Crystal & Space group & Case & lab value & Theory & Volume [Å³/atom] \\
\hline
ceria (cerium dioxide) & - & - & volume 13.20 Å³/atom (diffraction) & CHGNet 0.3.0+D3(BJ) (machine-learned potential) & 13 \\
TiMo$_2$NbS$_8$ & P3m1 & -1% uniaxial strain along [1-100] & - & PBE+D3(BJ) & 18 \\
VTiO$_4$ & Cmmm & - & - & DFT (PBE) & 10 \\
AgAsSe2 & R-3m & - & volume 22.54 Å³/atom (diffraction) & DFT-LDA & 20 \\